GaAl4Sb5 [Imm2] was studied in HSE06+D3(BJ), where its calculated band gap equals 1.6 eV. As measured, Al0.8Ga0.2Sb (alloy, F-43m) has a band gap of 1.49 eV (300 K, cast ingot, p-type 8.6e17 to 2.8e18 cm-3, optical).

InSb was studied in r2SCAN+rVV10 (remark: doubtful: so small a gap may close between the k-points), where its calculated band gap equals 0.1 eV. As measured, it has a band gap of 0.17 eV (sphalerite, 300 K, direct).

Within HSE06@PBE, ordered Sn0.5Si0.5O2 [P21, No. 4] is found to have a calculated band gap of 4.2 eV.

Within HSE06 hybrid DFT, the (11-20) surface of Al2BAs3 [P3m1] (5.8 Å film) (remark: doubtful: the step to a band edge, which was taken from another method's bands, may not hold here) is found to have a calculated band gap of 0.7 eV.

rock-salt ScBi was studied in vdW-DF-cx, where its calculated band gap equals 0.0 eV.

MgZn3O4 [Amm2] was studied in GGA-PBEsol, where its calculated band gap equals 1.2 eV. Experiment gives Mg0.25Zn0.75O (alloy, wurtzite, P63mc) a band gap of 3.8 eV (film, 300 K, optical absorption).

ordered Mg0.5Zn0.5Al2Se4 [F-43m, No. 216] was studied in HSE06 hybrid DFT, where its calculated band gap equals 2.6 eV.

ordered Sc0.5In0.5N(11-20) [P3m1, No. 156] (7.1 Å film) was studied in GGA-PBE, where its calculated band gap equals 1.4 eV.